DFT results

Task: estimate the PBE result for Pt2GeSi (P2_1/m) (constrained to the Ni2GeSi lattice).
Answer: mean density of states in a window of roughly ±0.2 eV centred on EF 0.195 states/eV per atom

Task: estimate the LDA result for Nb2W3C2N3 (Pm) (+3% biaxial strain in the (010) plane).
Answer: mean density of states in a window of roughly ±0.2 eV centred on EF 0.166 states/eV per atom and average in-plane normal stress (+ tensile, − compressive) 22.76 GPa

Task: estimate the PBE result for WVO4 (Cmmm) (+1% [010] uniaxial strain).
Answer: mean density of states in a window of roughly ±0.2 eV centred on EF 0.434 states/eV per atom, spin polarization near EF 59.38 %, largest single-site spin moment (m_max) 1.684 μB, energy relative to the unstrained structure 1.138 meV atom⁻¹ and uniaxial stress σ (positive in tension) 3.744 GPa

Task: estimate the PBE result for TaW2 (Fmmm) (-2.4% uniaxial strain along [001]).
Answer: mean density of states in a window of roughly ±0.2 eV centred on EF 0.444 states/eV per atom and mean Fermi velocity ⟨vF⟩ 7.726 10⁵ m/s

Task: estimate the LAK result for A15 Mo3Ga (Pm-3n).
Answer: mean density of states in a window of roughly ±0.2 eV centred on EF 0.464 states/eV per atom

Q: What does LDA give for YbGeP2 (P3m1) (at 2 GPa) (remark: doubtful)?
A: The mean density of states in a window of roughly ±0.2 eV centred on EF is 0.897 states/eV per atom.

Task: estimate the BLYP result for CrB2 (P6/mmm) (constrained to the MoB2 lattice).
Answer: mean density of states in a window of roughly ±0.2 eV centred on EF 0.652 states/eV per atom, mean Fermi velocity ⟨vF⟩ 2.307 10⁵ m/s, spin polarization near EF 69.18 % and largest single-site spin moment (m_max) 2.106 μB
As measured, unstrained CrB2 (hexagonal C32 (AlB2-type), P6/mmm) has an ordered moment of 0.5 μB (single crystal, for Cr, neutron scattering).

Task: estimate the LDA result for a sheet of SnCuO2 (+1.5% uniaxial strain in its plane, at right angles to a shortest lattice vector) (remark: doubtful).
Answer: mean density of states in a window of roughly ±0.2 eV centred on EF 0.291 states/eV per atom

Q: What does r²SCAN give for TaTiSi4 (F222) (on the lattice of ZrTiSi4)?
A: The mean density of states in a window of roughly ±0.2 eV centred on EF is 0.269 states/eV per atom.

Task: estimate the PBEsol result for PdHg2Zn (Pmm2) (ε_biax = -1.5% in the (001) plane).
Answer: mean density of states in a window of roughly ±0.2 eV centred on EF 0.348 states/eV per atom and average in-plane normal stress (+ tensile, − compressive) -1.931 GPa

Q: What does PBE give for HfTaAlC (P-3m1)?
A: The mean density of states in a window of roughly ±0.2 eV centred on EF is 0.303 states/eV per atom.

Q: What does PBEsol give for Co2CuAl2 (I4/mmm) (remark: doubtful)?
A: The mean density of states in a window of roughly ±0.2 eV centred on EF is 0.776 states/eV per atom.

Q: What does PBEsol give for Zr3Mn3Sn2 (P-6m2)?
A: The mean density of states in a window of roughly ±0.2 eV centred on EF is 0.964 states/eV per atom, the spin polarization near EF is -12.29 % and the largest single-site spin moment (m_max) is 3.268 μB.

Q: What does LDA give for CoNi (R-3m)?
A: The mean density of states in a window of roughly ±0.2 eV centred on EF is 1.092 states/eV per atom, the mean Fermi velocity ⟨vF⟩ is 3.395 10⁵ m/s, the spin polarization near EF is -69.45 % and the largest single-site spin moment (m_max) is 1.544 μB.
Measurements on CoNi (alloy, Fm-3m) find an ordered moment of 1.8 μB (for Co, neutron diffuse scattering).

Task: estimate the LDA result for Bi2RuFeO6 (R3).
Answer: mean density of states in a window of roughly ±0.2 eV centred on EF 0.781 states/eV per atom, spin polarization near EF 15.79 % and largest single-site spin moment (m_max) 3.534 μB

Task: estimate the PBEsol result for PbGe2C (R3m).
Answer: mean density of states in a window of roughly ±0.2 eV centred on EF 0.113 states/eV per atom